Within DFT (PBE), Ti6Ir7Al16 (space group Fm-3m) is found to have a ΔHf of -0.77 eV atom⁻¹.
Within SevenNet-0 (machine-learned potential), Ti2Nb3CN4 (space group Immm) is found to have an atomic volume of 10.5 Å3/atom.
Within DFT (PBEsol), SnC3Si8 (space group Cm) is found to have an atomic volume of 15.5 Å3/atom.
A freestanding sheet of Hf3ZrSe8 (space group P-3m1) (2-layer stack) was studied in DFT-LDA, where its calculated lowest direct band-gap energy E_dir equals 0.309 eV.
Within r²SCAN+D3(BJ), a slab model of the (0001) surface of K (roughly 8 angstroms thick) is found to have a calculated band gap of 0.00 eV.
Rb2NiF6 (space group Fm-3m) was studied in DFT (PBEsol), where its mass per unit volume equals 3.859 g/cm³, its average nearest-neighbor distance equals 2.055 Å, its lattice parameter along the a axis equals 8.394 Å and its average distance d_avg from Rb to the 12 nearest atoms equals 2.984 Å. As measured, Rb2NiF6 (Fm-3m) has a = 8.44 Å (cubic).
Au at the Zn position (Au(Zn)) in kesterite Cu2ZnSiSe4 (substitution level 1/4) was studied in DFT (r2SCAN), where its lattice parameter along the a axis equals 5.550 Å, its unit-cell parameter c equals 11.06 Å, its average distance from the dopant site to its 4 nearest neighbors equals 2.554 Å and its per-atom volume change ΔV/V0 equals 0.808 %.
Within HSE06@PBE, monoclinic ZrO2 is found to have a calculated lowest direct band-gap energy E_dir of 5.635 eV. In the lab, it shows a smallest direct gap of 5.3 eV (monoclinic, electron energy loss spectroscopy).
Within DFT (PBEsol), vanadium at the Ti position (4-fold site) in ZrTiO4 (space group Cm) (dopant: V, 16.7%) (remark: doubtful) is found to have a maximum local spin moment of 0.843 Bohr magnetons.
The (11-20) surface of SrZnAlSi2 (space group P3m1) (8.3 Å film) was studied in DFT (r2SCAN) (remark: doubtful: it includes the strain energy of another functional's geometry), where its surface energy σ equals 0.87 J m-2.
Within PBE+D3(BJ), PtSeTe (space group P3m1) is found to have a lattice parameter along the a axis of 3.921 Å and a unit-cell parameter c of 4.904 Å.
CdZnS2 (space group R3m) was studied in PW91, where its atomic volume equals 23.3 Å3/atom.
CuGaO2 (space group R3m) was studied in rev-vdW-DF2, where its lattice parameter along the a axis equals 3.104 Å, its unit-cell parameter c equals 33.92 Å, its mass per unit volume equals 5.817 g/cm³, its average nearest-neighbor distance equals 1.902 Å and its average spacing between neighboring layers equals 11.31 Å. Experiment gives CuGaO2 (R-3m) a density of 6.034 g/cm³ (X-ray).
Within r²SCAN+rVV10, Bi at the Zn position (Bi(Zn)) in a sheet of ZnIn2S4 (biaxial ε∥ = +1.2%, doping level 1 in 4) is found to have a calculated occupied-unoccupied gap of 0.000 eV.
Within DFT (PBE), Se at the As position (Se(As)) in Ga3AsSb2 (space group P3m1) (substitution level 1/4) is found to have a lattice parameter along the a axis of 4.331 Å, a unit-cell parameter c of 10.50 Å, an average distance from the dopant site to its 4 nearest neighbors of 2.670 Å and a per-atom volume change ΔV/V0 of 1.685 %.
GaAl2PAs2(010) surface (space group Imm2) (12.0 Å slab) was studied in LAK, where its conduction band minimum below the vacuum level equals 3.92 eV.
Within DFT (PBE), YScO3 (space group P3m1) is found to have a lattice parameter along the a axis of 3.540 Å, a unit-cell parameter c of 5.797 Å, a mass per unit volume of 4.801 g/cm³, an average nearest-neighbor distance of 2.168 Å and a smallest interatomic separation of 2.071 Å. As measured, YScO3 (perovskite, Pnma) has a density of 4.931 g/cm³ (from unit-cell volume).
Within DFT (PBEsol), PtNiGe2(100) surface (space group Pmn2_1) (7.2 Å slab) is found to have a surface energy σ of 1.52 J m-2.
Mg (space group Fm-3m) was studied in RPBE, where its N(E) within ~0.4 eV of EF equals 0.474 states/eV per atom.
A slab model of the (110) surface of VCoSi (thickness: approx. 12 Å, indexing: ordered cell, substitution: Ti for outermost Si) was studied in DFT (PBE), where its electron work function equals 4.11 eV.
NiNbO4(001) surface (space group P2/c) (7.5 Å slab) was studied in hybrid DFT (HSE06) (remark: doubtful: this k-mesh is coarse for a metal), where its ionization potential equals 8.26 eV.
WMo3C4 (space group Imm2) was studied in DFT (PBEsol), where its lattice parameter along the a axis equals 2.893 Å, its unit cell dimension b equals 11.24 Å, its unit-cell parameter c equals 5.013 Å, its mass per unit volume equals 10.59 g/cm³, its average nearest-neighbor distance equals 2.181 Å and its smallest interatomic separation equals 2.178 Å.
A neutral Si antisite on the Co site (Si(Co)) in CoNi2Si6 (space group C2/m) (36 atoms/cell) was studied in WC, where its N(E) within ~0.4 eV of EF equals 0.270 states/eV per atom.
Within hybrid DFT (HSE06), YLaGe2O7 (space group C2) is found to have a calculated band gap of 5.71 eV.
Pt2GeSi (space group P2_1/m) was studied in PET-OMat-S (machine-learned potential), where its G_VRH equals 50.21 GPa and its Young's modulus (Voigt–Reuss–Hill average) equals 135.9 GPa.
Within DFT (PBEsol), YSc3O6 (space group R3) (remark: doubtful: it includes the strain energy of another functional's geometry) is found to have a ΔHf of -3.60 eV atom⁻¹.
Within DFT (PBEsol), the (11-20) surface of MnCoSn (space group P63/mmc) (8.6 Å film) is found to have a net spin moment of 1.40 μ_B/atom.
Within PET-OMat-S (machine-learned potential), InGaPAs (space group P3m1) is found to have an atomic volume of 25.2 Å3/atom.
Within DFT-LDA, Cd2SSe (space group R-3m) is found to have a N(E) within ~0.4 eV of EF of 0.143 states/eV per atom.
Within PET-OMat-S (machine-learned potential), Al2In2PAs2Sb (space group Cmmm) is found to have a ΔHf of 0.00 eV atom⁻¹.
L12 Fe3Ni(111) surface (4.1 Å slab) was studied in CHGNet 0.3.0 (machine-learned potential), where its surface energy σ equals 1.19 J m-2.
Bi3Sb (space group Cm) was studied in PET-OMAD-S (machine-learned potential), where its ΔHf equals 0.00 eV atom⁻¹.